With GGA-PBEsol, we obtain for Na9Sb2P (Immm) an average volume per atom of 24.2 Å³/atom. Calculations on KMnP (potassium manganese phosphide) (P4/nmm) with MACE-MPA-0 (machine-learned potential) (remark: not the ground state) yield an average volume per atom of 25.7 Å³/atom. Experimentally, it has a volume of 23.36 Å³/atom (diffraction). Calculations on Al3B2P2As3 (R3m) with GGA-PBE yield an average volume per atom of 18.7 Å³/atom. With GGA-PBEsol, we obtain for LaSO (Cmce) an average volume per atom of 18.8 Å³/atom. As measured, it has a volume of 19.43 Å³/atom (diffraction).